First-principles data

Within PBEsol, PtAg3 intermetallic (Pmmm) is found to have an average volume per atom of 16.1 Å^3/atom.
zinc-blende AlP (F-43m) was studied in PBE, where its calculated lowest direct band-gap energy E_dir equals 3.072 eV. In experiments on AlP (F-43m), the smallest direct gap is 3.6 eV (298 K, at zone centre).
AuCu3-type YIn3 (Pm-3m) was studied in PBEsol, where its a equals 4.567 Å, its mass per unit volume equals 7.553 g/cm3 and its mean nearest-neighbor separation equals 3.230 Å. In the lab, it shows a = 4.593 Å.
Al3P2Sb (I-4m2) was studied in PBEsol, where its average volume per atom equals 23.1 Å^3/atom.
Within r2SCAN, AgCuSn intermetallic (F-43m) is found to have a single-crystal elastic constant C44 of 24.58 GPa, a direction-averaged Drude plasma frequency of 8.367 eV, a direction-averaged resistivity scaling figure of merit (ρ_0λ) of 8.592 10⁻¹⁶ Ω m², a Hill-averaged Poisson ratio of 0.378, a longitudinal wave velocity of the polycrystalline aggregate of 3.764 km s⁻¹ and a speed of sound (shear waves, polycrystal) of 1.670 km s⁻¹.
ordered Sc0.5Al0.5N (R-3m) was studied in PBEsol, where its a equals 3.033 Å, its cell parameter along the c axis equals 14.70 Å, its mass per unit volume equals 4.252 g/cm3, its mean nearest-neighbor separation equals 2.111 Å, its d_min(Sc–first shell) equals 2.193 Å and its longest Sc bond length in the first coordination shell equals 2.193 Å.
Within PBEsol, CsCl-type potassium bromide is found to have a Hill-averaged shear modulus G_H of 9.67 GPa, a polycrystalline Young's modulus (Hill) of 24.71 GPa, a single-crystal elastic constant C11 of 44.02 GPa, a single-crystal elastic constant C12 of 5.72 GPa and a single-crystal elastic constant C44 of 5.89 GPa. Measurements on KBr (NaCl structure, Fm-3m) find a shear modulus of 7.86 GPa (polycrystal, 298 K, Voigt-Reuss-Hill average of single-crystal constants, from single-crystal elastic constants). Measurements on KBr (cubic, Fm-3m) find a Young's modulus of 26.9 GPa (single crystal).
Within PBEsol, AgCd intermetallic (Pm-3m) (at 1.5 GPa) is found to have a density of states within about 0.2 eV of the Fermi energy of 0.247 states/eV per atom, a mean Fermi velocity ⟨v_F⟩ of 14.66 10⁵ m/s, a direction-averaged Drude plasma frequency of 9.304 eV and a direction-averaged resistivity scaling figure of merit (ρ_0λ) of 8.782 10⁻¹⁶ Ω m².